Within r2SCAN meta-GGA, BaNi5Ga3 [Cmcm, no. 63] is found to have a width of the hyperbolic region of 0.00 eV and an average imaginary part of the interband relative permittivity (800–2500 nm) of 47.
PaI5Br [Imm2, no. 44] was studied in r2SCAN+rVV10, where its E_form equals -0.9 eV atom⁻¹.
Li3PmSc2S6 [C2/m] was studied in r2SCAN shifted to the HSE06 gap (remark: 4f levels left out), where its threshold energy for direct absorption of 1 per micrometer equals 3.50 eV, its computed absorption onset relative to the band gap equals 0.89 eV, its threshold energy for direct absorption of 10 per micrometer equals 3.69 eV, its optical absorption coefficient for vertical transitions at a wavelength of 589 nm equals 0.00 per μm and its ideal PCE at 0.5 μm absorber thickness (direct transitions only) equals 1.2 %.
Ce3Ru2Au2Si4 [Immm, no. 71] was studied in r2SCAN meta-GGA, where its E_form equals -0.9 eV atom⁻¹.
Within r2SCAN+rVV10, K2EuSiSe5 [P21/c] is found to have a band gap pressure coefficient of 26.0 meV/GPa, a computed volume deformation potential of the band gap aV of -0.75 eV, a computed volume deformation potential of the minimum direct band gap of -0.74 eV, a d ln M/d ln V of 0.01 and a bulk modulus B of 28.9 GPa.
C4H9Br2NO2Pb2 [P-1, no. 2] was studied in r2SCAN+rVV10, where its atomic volume equals 13 Å^3/atom. Experiment gives it a volume of 13.11 Å³/atom (133 K, diffraction).
Ac3FeGa2O9 [P-3m1, no. 164] was studied in r2SCAN+U, where its effective mass of electrons equals 5.40 m0.
La2Rh4Sb3 [Cmce, no. 64] was studied in r2SCAN meta-GGA, where its unscreened plasma frequency equals 2.47 eV, its square root of the mean-square Fermi velocity equals 2.73 ×10⁵ m/s, its ρλ equals 23.9 ×10⁻¹⁶ Ω m², its ħω_p,min equals 2.09 eV, its maximum plasma frequency equals 2.81 eV and its best-axis ρλ equals 19.4 ×10⁻¹⁶ Ω m².
SrPdF6 [R-3, no. 148] was studied in r2SCAN shifted to the HSE06 gap, where its refractive index at 589 nm (E ⊥ c) equals 1.65 and its refractive index along the c axis at 589 nm equals 1.67.
Within r2SCAN meta-GGA, Ca3PdPt [P21/c] is found to have a ρλ along the worst axis of 46.4 ×10⁻¹⁶ Ω m².
InBi [Fm-3m, no. 225] was studied in r2SCAN+rVV10, where its D(EF) with spin-orbit interaction equals 0.46 per eV per atom.
Within r2SCAN meta-GGA, RaMgGe [P4/nmm, no. 129] is found to have an optical reflectivity R at 450 nm of 47 %, an optical reflectivity R at 550 nm of 48 %, an optical reflectivity R at 633 nm of 51 % and an optical reflectivity R at 650 nm of 51 %.